With PET-OMat-S (machine-learned potential), we obtain for IrNiSi<sub>2</sub>V<sub>2</sub> (R3m) an atomic volume of 15 A^3/atom.
Calculations on O<sub>3</sub>PSn (C2/m) with optB88-vdW yield an atomic volume of 17 A^3/atom.
Calculations on Al4PAs2Sb (Pm) (+1.6% uniaxial strain along [001]) with MACE-MPA-0 (machine-learned potential) yield an atomic volume of 24 A^3/atom.
Calculations on disilver sulfide (Cmcm) (uniaxially strained by -1.5% along [100]) with MACE-MPA-0+D3(BJ) (machine-learned potential) (remark: doubtful: it relaxed to a cell whose proportions differ from the given one's by over 8%) yield an atomic volume of 19 A^3/atom. Experimentally, unstrained Ag2S (P21/c) has a volume of 18.95 Å³/atom (diffraction).
Calculations on Co<sub>2</sub>Ta (Fd-3m) with revTPSS yield an atomic volume of 12 A^3/atom. When it is measured, the volume is 12.59 Å³/atom (diffraction).
With rev-vdW-DF2, we obtain for AlB<sub>3</sub>N<sub>4</sub> (Pmm2) (under 1.5 GPa) an atomic volume of 9 A^3/atom.
With DFT (PBEsol), we obtain for AlLiNbO<sub>6</sub>Sc (Pm) an atomic volume of 12 A^3/atom.
With PBEsol+U, we obtain for rhombohedral BiFeO3 (R3c) (at 4.5 GPa) an atomic volume of 12 A^3/atom. Measurements on BiFeO3 (R3c) at ambient pressure find a volume of 12.46 Å³/atom (298 K, diffraction).
Calculations on CoSiV (Pnma) with DFT (PBEsol) yield an atomic volume of 12 A^3/atom. Experiment gives it a volume of 12.23 Å³/atom (293 K, diffraction).
Calculations on orthorhombic calcium dichloride (Pnnm) with SCAN yield an atomic volume of 28 A^3/atom. As measured, it has a volume of 28.09 Å³/atom (diffraction).
Calculations on omega-columbium (P6/mmm) with DFT (PBE) yield an atomic volume of 18 A^3/atom. When Nb (Im-3m) is measured, the volume is 18.07 Å³/atom (diffraction).
With DFT (r2SCAN), we obtain for VNbO4 (I-4m2) (no spin) an atomic volume of 11 A^3/atom.